Simulation summary

Formula; Symmetry; System; Functional; Volume per atom [A^3/atom]; measured
In₃Ga₂Al₂As₇; I4̄m2; -; hybrid DFT (HSE06); 25.2; -
rock salt calcium oxide; -; (111) in-plane biaxial strain of -2%; rigid-ion Morse (force field); 13.3; unstrained CaO (Fm-3m): volume = 13.92 Å³/atom (300 K, diffraction)
Mg3CdO4; Cmmm; at 5 GPa; AM05; 10.2; -
GaAl₂P₂As; P3m1; (0001) in-plane biaxial strain of +0.75%; DFT (r2SCAN); 21.4; -
In₂TeS; Pmn2₁; +2% [001] uniaxial strain; PET-OMat-S (machine-learned potential); 30.8; -
Sr₂H₃Br; P3̄m1; -; hybrid DFT (HSE06); 18.1; -
Ti6ZnSn; Pm-3; -; rVV10; 17.3; -
InGaAl₂P₄; Amm2; -; WC; 21.6; -
Rb₅AuI₄; I4/mmm; (001) in-plane biaxial strain of +1.5%; AM05; 51.7; -
Li₄TiSnO₆; C2/m; -; rigid-ion Morse (force field); 10.0; -
Rb₄HClBr₂; P2/m; -2% [001] uniaxial strain; DFT (PBEsol); 35.5; -
Fr₂Ga₂Sb₂O; C2/m; -; PET-MAD-S 1.6 (machine-learned potential); 32.2; -
orthorhombic osmium diboride; -; -; rMS-RPBEl; 9.2; volume = 9.18 Å³/atom (diffraction)
K2NaH2F; Cm; -2.4% biaxial strain in the (001) plane; DFT (r2SCAN); 17.8; -
Cd₆S₃Se₂Te; P31m; -; Stillinger-Weber (force field); 27.2; -
Ba₂Lu₂O₅; P4/mmm; external pressure of 12 GPa; vdW-DF-cx; 15.4; -